First-principles data

ordered Mg0.2Zn0.8O in Immm, +2% (001) biaxial strain, out-of-plane dimension fixed by DFT-r2SCAN (remark: doubtful) => hole effective mass (harmonic mean over directions) 0.912 mₑ
BaGa2Se4 in Cccm, +0.75% biaxial strain in the (010) plane by DFT-PBEsol => hole effective mass (harmonic mean over directions) 0.581 mₑ, strain energy per atom 0.589 meV/atom, mean in-plane stress (negative in compression) 0.458 GPa
BaPdS2 in Cmcm, -2% biaxial strain in the (001) plane by DFT-PBEsol (remark: doubtful) => hole effective mass (harmonic mean over directions) 1.062 mₑ
C5H7N11O6 in P-1, external pressure of 0.5 GPa by vdW-DF-cx (remark: doubtful) => hole effective mass (harmonic mean over directions) 4.667 mₑ
PtTi4S10 in C2/m, fixed Sn4PtS10 cell by rev-vdW-DF2 => hole effective mass (harmonic mean over directions) 1.135 mₑ
CI3F in Pnma, external pressure of 3 GPa by DFT (LDA) (remark: doubtful) => hole effective mass (harmonic mean over directions) 0.942 mₑ
GaBN2 in P-4m2, +2% uniaxial deformation along [110], cell otherwise fixed by DFT-r2SCAN (remark: doubtful: the result may have an error that comes from the set-up or the analysis) => hole effective mass (harmonic mean over directions) 0.550 mₑ
ordered Cs0.5K0.5AuCl4 in C2, applied [010]–[001] shear of +4.5% by DFT-r2SCAN (remark: doubtful) => hole effective mass (harmonic mean over directions) 6.113 mₑ
chalcopyrite CdSiAs2, (100)-plane biaxial strain: -1.5% by vdW-DF2 => hole effective mass (harmonic mean over directions) 0.096 mₑ
ZnCoBa2O2S2 in P3m1 by WC => hole effective mass (harmonic mean over directions) 1.266 mₑ, maximum local spin moment 2.259 μB
TiMgO3 in P4mm by r²SCAN+rVV10 (remark: doubtful) => hole effective mass (harmonic mean over directions) 1.399 mₑ
PtN2 in Pa-3, (001)-plane biaxial strain: -0.8% by DFT-r2SCAN (remark: doubtful) => hole effective mass (harmonic mean over directions) 0.266 mₑ
C4H9PO4Se in Pc by r²SCAN+D3(BJ)-ATM => hole effective mass (harmonic mean over directions) 1.504 mₑ
ScSbSe3, two-dimensional crystal, in-plane strain: +0.8%, biaxial by DFT (LDA) => hole effective mass (harmonic mean over directions) 0.387 mₑ
YOBr in P4/nmm, on the lattice of SbOBr by r²SCAN+D3(BJ) => hole effective mass (harmonic mean over directions) 1.067 mₑ
BiYO4 in I4_1/amd by MGGAC (remark: doubtful) => hole effective mass (harmonic mean over directions) 1.304 mₑ
ordered Mg0.75Zn0.25S0.25Te0.25Se0.5 in Amm2 by DFT-PBEsol => hole effective mass (harmonic mean over directions) 0.429 mₑ, VRH shear modulus G 16.83 GPa, VRH Young's modulus 45.24 GPa, Hill-averaged Poisson ratio 0.344, longitudinal sound velocity vl (polycrystalline) 4.395 km/s
ordered CsTa0.75Nb0.25O3 in Im-3m by DFT-PBEsol (remark: doubtful) => hole effective mass (harmonic mean over directions) 0.575 mₑ
ordered KSbTe0.5Se1.5 in P1 by HLE17 (remark: doubtful) => hole effective mass (harmonic mean over directions) 1.953 mₑ
BeO2 in Pa-3 by r²SCAN+D4 (remark: doubtful) => hole effective mass (harmonic mean over directions) 1.083 mₑ
elpasolite Cs2NaYBr6 in Fm-3m, -0.8% biaxial strain in the (001) plane by rSCAN (remark: doubtful) => hole effective mass (harmonic mean over directions) 1.357 mₑ
ZrS3 in Cmcm, at 3 GPa by rev-vdW-DF2 (remark: doubtful) => hole effective mass (harmonic mean over directions) 1.533 mₑ; vs observed: ZrS3 (P21/m) at ambient pressure: hole mass = 0.87 m_e (along b, nano-ARPES)
BaCuSeF in P4/nmm, on the lattice of SrCuSeF by WC => hole effective mass (harmonic mean over directions) 0.616 mₑ
ZnBeSi2As4 in I-42m by DFT-r2SCAN => hole effective mass (harmonic mean over directions) 0.213 mₑ, median energy of optical excitations 4.535 eV